Computed values

Q: What does r2SCAN give for LaCuO3 (space group R-3c) (+1% biaxial strain in the (0001) plane)?
A: The volume per atom is 11.6 Å^3/atom.
When unstrained LaCuO3 (R-3c) is measured, the volume is 11.54 Å³/atom (diffraction).

Q: What does SevenNet-0+D3(BJ) (machine-learned potential) give for Ba2HfOS3 (space group Immm)?
A: The E_form is -2.45 eV atom⁻¹.

Task: estimate the PBEsol result for Zn4HgSeTe4 (space group P1) (+2.4% biaxial strain parallel to (001)).
Answer: volume per atom 28.6 Å^3/atom

Task: estimate the TPSS result for ordered Sn0.6Ge0.1Si0.3 (space group R3m) (+3% equibiaxial strain in (0001), other strain components zero) (remark: doubtful: the k-mesh, or the interpolation on it, may be too coarse).
Answer: DOS near EF (about ±0.2 eV) 0.084 states/eV per atom

Q: What does HSE06 give for UPSe (space group P4/nmm) (uniaxial strain ∥ [001]: +1.6%)?
A: The volume per atom is 21.4 Å^3/atom.
Experimentally, unstrained UPSe (P4/nmm) has a volume of 21.30 Å³/atom (diffraction).

Q: What does LDA give for YHfCoGe2 (space group I-4m2) (remark: doubtful: it includes the strain energy of another functional's geometry)?
A: The E_form is -0.63 eV atom⁻¹.

Q: What does r2SCAN give for SrCaIrPtSn4 (space group Amm2) (-1% biaxial strain parallel to (001))?
A: The longest Sr bond length in the first coordination shell is 3.662 Å and the (001) out-of-plane strain is 1.016 %.

Q: What does MACE-MPA-0 (machine-learned potential) give for BaYAgSe3 (space group Cmcm) (-1% biaxial strain parallel to (001))?
A: The volume per atom is 27.2 Å^3/atom.
In experiments on unstrained BaYAgSe3 (Cmcm), the volume is 26.36 Å³/atom (diffraction).

Task: estimate the r2SCAN result for Ba2PtNiO6 (space group Fm-3m).
Answer: net magnetization 0.40 Bohr magnetons per atom

Task: estimate the HSE06 result for NbS (space group P-6m2) (+2% biaxial strain in the (10-10) plane, other dimensions held).
Answer: calculated band gap 0.00 eV

Q: What does rev-vdW-DF2 give for Hf2TiSnTe6S2 (space group P2/m)?
A: The volume per atom is 28.7 Å^3/atom.

Task: estimate the optPBE-vdW result for TiMnSe4 (space group C2/m).
Answer: volume per atom 22.4 Å^3/atom